Computed values

Q: What does HSE06 hybrid DFT give for CrCsF₃ (space group I4/mcm)?
A: The calculated minimum direct energy gap is 4.41 eV.

Experiment gives ZnDyCsS3 (Cmcm) a band gap of 3.84 eV.
Task: estimate the HSE06 hybrid DFT result for ZnDyCsS₃ (space group Cmcm) (remark: 4f levels left out).
Answer: calculated minimum direct energy gap 3.67 eV

Task: estimate the HSE06 hybrid DFT result for Ag2InAlSe4 (space group I-4).
Answer: calculated minimum direct energy gap 1.61 eV and calculated band-gap energy (incl. SOC) 1.57 eV

Task: estimate the HSE06 hybrid DFT result for C₁₇H₂₆N₂O₉ (space group P1).
Answer: calculated minimum direct energy gap 5.85 eV and calculated band-gap energy (incl. SOC) 5.85 eV